DFT results

Crystal; Space group; experimental value; Method; Remark; Result
cubic FeS2; -; -; vdW-DF-cx; -; local spin moment on Fe 0.00 μB
Fe-Ga compound FeGa3; P4_2/mnm, tetragonal; volume 16.12 Å³/atom (diffraction); RPBE; -; cell volume per atom 17 Å³/atom
magnesium boride (MgB4); Pnma, orthorhombic; -; SCAN; -; calculated VBM–CBM gap 0.4 eV
Ti-Au compound TiAu2; I4/mmm, tetragonal; -; r²SCANh; in its own antiferromagnetic order; net magnetic moment μ 0.0 μ_B/atom